compound & symmetry & case & functional & result & experimental value \\
\hline
monoclinic NiCoSi4 & C2/m & (001) face, thickness t = 12.9 Å & PET-OMat-S (machine-learned potential) & surface energy per unit area 1.59 J m⁻² & - \\
cubic CaTe2 & Pa-3 & phosphorus dopant on a tellurium site, 1/16 substitution & hybrid DFT (HSE06) & theoretical widest band gap in the vicinity of the Fermi level 1.227 eV; theoretical energy separation between the highest filled and lowest empty states 0.898 eV; net spin magnetic moment per cell 1 μB; largest local magnetic moment (spin contribution) 0.274 μB & - \\
IrO2 & P42/mnm & - & DFT (PBEsol) & volume per atom 10.6 Å3/atom & volume 10.68 Å³/atom (diffraction) \\
trigonal MoSSe & P-3m1 & 2D sheet, 2 ML & PBE+D3(BJ) & valence band maximum below the vacuum level 4.58 eV & - \\
rhombohedral V2RuTiO6 & R3 & - & DFT (PBE) & density 5.593 g cm⁻³; mean NN distance 1.974 Å; cell length a 4.969 Å; c lattice constant 14.44 Å; mean separation ⟨d⟩ between titanium and its 6 closest neighbors 2.011 Å; mean separation ⟨d⟩ between ruthenium and its 6 closest neighbors 2.087 Å & - \\
rhombohedral Bi2Te2S & R-3m & 2D sheet, 2 ML & HSE06@PBE & valence band maximum below the vacuum level 5.23 eV & - \\
monoclinic GeSi2N4 & Pm & carbon dopant on a nitrogen site (site 5 of 8), 1/16 substitution & DFT (PBE) & net spin magnetic moment per cell 1 μB; largest local magnetic moment (spin contribution) 0.398 μB & - \\
monoclinic IrTi5Hf2Si8 & Pm & neutral missing titanium atom (site 3 of 5), 32 atoms/cell & DFT (PBEsol) & mean radial shift ⟨Δr⟩ of the defect's first neighbours (negative if inward) -0.118 Å; maximum host-atom displacement 0.233 Å & - \\
layered LiMoO2 & R-3m & (11-20) surface, 5.5 Å film & DFT (PBE) & conduction band minimum below the vacuum level 2.97 eV & - \\
tetragonal Pt2LaSi2 & I4/mmm & neutral carbon interstitial defect, 25 atoms/cell & BLYP & average DOS within approximately ±0.4 eV of the Fermi level 0.413 states/eV per atom & - \\
fcc lanthanum & Fm-3m & (001) face, thickness t = 10.3 Å & DFT (LDA) & work function φ 2.95 eV & La (P63/mmc): work function 3.3 eV (value at 0 K) \\
hexagonal Re2Hf & P63/mmc & (10-10) face, thickness t = 4.5 Å & optB88-vdW & work function φ 4.34 eV & - \\